Formula; Space group; Case; expt.; Theory; Remark; Result
AgGaTe2; I-42d; -; band gap 1.32 eV (chalcopyrite, 300 K); PBE0@PBE; -; computed E_gap 1.6 eV
Si6GeC5; Pm; -; -; PET-OMat-S (machine-learned potential); -; volume 12 Å³/atom
ZnSnO3; C2/m; (100) surface plane, 12.6 Å thick film; -; MACE-MPA-0 (machine-learned potential); -; E_surf 0.7 J/m^2
Ga3NAs2; Imm2; -; -; GGA-PBEsol; -; density of states within about 0.2 eV of the Fermi energy 0.039 states/eV per atom
Si2CGe; Cm; (010) surface, 3.4 Å film; -; PBEsol+D3(BJ); -; IP 4.8 eV
Sn2Ge2Hf3SiO16; Pmm2; -; -; SevenNet-l3i5 (machine-learned potential); -; formation energy from the elements -2.4 eV atom⁻¹
Na2K2H3Cl; I4/mmm; -; -; GGA-PBE; -; electron effective mass 0.57 m₀
wurtzite GaAs; P63mc; (11-20) surface plane, 12.0 Å thick film; -; GGA-PBEsol; -; "avg. NN distance rNN 2.428 angstrom; height difference between the highest and lowest nuclei in the film 10.39 angstrom; minimum interatomic distance 2.400 angstrom"
SnGe2SeTe2; P3m1; -; -; PET-OMAD-S (machine-learned potential); without LO-TO splitting; highest optical phonon frequency at Γ 176 cm-1
GeSi2N4; Imma; In incorporated on the Ge sublattice, sublattice concentration 1/4; -; LAK; doubtful: the moment doesn't fit the electron count, so bands are partly filled on this k-mesh; "net magnetic moment of the simulation cell (spin only) 0.511 Bohr magnetons; maximum local spin moment 0.078 Bohr magnetons"
Sc2LaAlO6; R3; Ga incorporated on the Al sublattice, sublattice concentration 1/4; -; WC; -; "computed widest band gap in the vicinity of the Fermi level 3.969 eV; computed energy gap between occupied and unoccupied states 3.969 eV"
ZnCdSi2O6; Cm; -; -; MACE-MPA-0 (machine-learned potential); -; bulk elastic modulus 171 GPa
TiPBr; -; neutral vacancy on the Br sublattice in a sheet, 36-atom supercell; -; GGA-PBEsol; doubtful; "net magnetic moment of the simulation cell (spin only) 0.500 Bohr magnetons; maximum local spin moment 0.036 Bohr magnetons"
Ni7Si4; P-6m2; Pt substituting for Ni (next to 3 Si), 1 in 21; -; GGA-PBEsol; -; density of states within about 0.4 eV of the Fermi energy 0.491 states/eV per atom
YInN2; R-3m; (11-20) surface plane, 6.9 Å thick film; -; GGA-PBE; -; E_surf 1.7 J/m^2
In2AlP2As; P3m1; -; -; PBE0@PBE; -; computed E_gap 2.2 eV
ZrSn3Se8; P-3m1; isolated sheet, N = 2 layers; -; optB88-vdW; -; CBM depth below vacuum 6.1 eV
Fe3CoPd4Ni4; Pmm2; -; -; GGA-PBEsol; -; "unit cell dimension a 3.623 angstrom; unit-cell edge length b 3.632 angstrom; length of lattice vector c 11.10 angstrom"
Ti3Ta3Ru4Cu2; P-3m1; -; -; GGA-PBE; -; formation energy from the elements -0.4 eV atom⁻¹
C15 CaPt2; Fd-3m; In substituting for Pt, 1 in 16; -; AM05; -; density of states within about 0.4 eV of the Fermi energy 0.534 states/eV per atom
Ga2Se3; -; (010) film, about 12 Å thick, with Te for the outermost Se; -; GGA-PBE; -; CBM depth below vacuum 4.1 eV
SnPtS2Se2; Pm; -; -; r2SCAN+rVV10; -; electron effective mass 0.70 m₀
orthorhombic GeS; Pnma; sheet, 2 layers; GeS (Pnma): band gap 1.6 eV (nanostructure, 60 layers, absorption edge); rev-vdW-DF2; -; computed E_gap 1.4 eV
Hf2Ti2NbN5; R3m; neutral N vacancy (site 1 of 5), 40-atom cell, from the pure elements; -; GGA-PBEsol; -; formation enthalpy 3.0 eV
YSc3Al2N6; P3m1; -; -; PET-OMat-S (machine-learned potential); -; formation energy from the elements -1.6 eV atom⁻¹
W; Im-3m; (111) surface, 14.6 Å film; work function 4.47 eV (bcc, single crystal, (111) face, field emission retarding potential); GGA-PBE; -; WF 4.1 eV
graphite (C); P63/mmc; sheet, 3 layers; -; r2SCAN+rVV10; -; cleavage energy 0.4 J/m^2
2H-MoTe2; -; isolated sheet, N = 3 layers; MoTe2 (P63/mmc): electron affinity 4.14 eV (film, 5.6 nm, UPS valence edge combined with the Tauc gap); LDA; -; CBM depth below vacuum 4.2 eV
PbCdTe2; R-3m; Sb incorporated on the Te sublattice, sublattice concentration 1/14; -; LDA; doubtful: it includes the strain energy of another functional's geometry; energy of substitution 0.9 eV
Ta6CN2; P312; neutral O in an interstitial position, 27-atom cell, chemical potentials of the pure elements; -; SevenNet-l3i5 (machine-learned potential); -; formation enthalpy -2.4 eV
Ge7C; P-3m1; neutral Ge self-interstitial, Ge-rich case, periodic cell with 48 atoms; -; GGA-PBEsol; -; formation enthalpy -0.7 eV
As2O3; P21/c; -; -; PBE+D3(BJ); -; average layer-to-layer distance 4.413 angstrom